Calculated properties

## 1T-HfS2 in P-3m1, +1.6% biaxial strain in the (0001) plane
PBEsol results
theoretical band gap E_g: 0.84 eV
observed: unstrained HfS2 (P-3m1): band gap = 1.9 eV

## α-vanadium pentoxide in Pmmn, orthorhombic
B3LYP results
theoretical band gap E_g: 3.52 eV
observed: optical gap = 2.31 eV (powder, diffuse reflectance)

## rhombohedral NbMo in R-3m, rhombohedral
AM05 results
theoretical band gap E_g: 0.00 eV

## GeSi3 in R3m, +1.5% biaxial strain in the (0001) plane
PBE results
theoretical band gap E_g: 0.53 eV

## AgLiClBr in P3m1
HSE06@PBE results
theoretical band gap E_g: 3.37 eV

## Ta2ZnSn in Pmmm, +1.6% biaxial strain in the (001) plane
PBE results
theoretical band gap E_g: 0.00 eV

## orthorhombic W3Ni2 in Immm, orthorhombic, using the Fe3Ni2 cell parameters
PBE results
theoretical band gap E_g: 0.00 eV

## monoclinic aluminum chloride in C2/m, monoclinic
PBE+D3 results
theoretical band gap E_g: 5.13 eV

## zinc-blende InAs in F-43m
r2SCAN results
remark: doubtful: so small a gap may close between the k-points
theoretical band gap E_g: 0.08 eV
observed: band gap = 0.36 eV (zinc blende)

## orthorhombic ordered Mg0.5Cd0.5S0.5Se0.5 in Pmm2, orthorhombic, +0.5% strain applied along the [010] axis
HSE06@PBE results
theoretical band gap E_g: 2.55 eV

## cubic ordered AlP0.25As0.75 in P-43m, cubic, +2% strain applied along the [001] axis
GW (G₀W₀@PBE) results
theoretical band gap E_g: 1.81 eV

## trigonal MgMnTe2 in P3m1, trigonal, using the MgZnTe2 cell parameters
PBE0 results
theoretical band gap E_g: 2.86 eV

## orthorhombic ruthenium arsenide in Pnma, orthorhombic, -1% strain applied along the [001] axis
SCAN results
theoretical band gap E_g: 0.00 eV

## hexagonal Ba3BPO3 in P6_3/mmc, hexagonal
HSE06@PBE results
theoretical band gap E_g: 2.17 eV

## HfZr2O6 in C2
HSE06@PBE results
theoretical band gap E_g: 6.09 eV

## cubic ordered Na0.75Li0.25Cl in P-43m, cubic
MS2 results
theoretical band gap E_g: 5.67 eV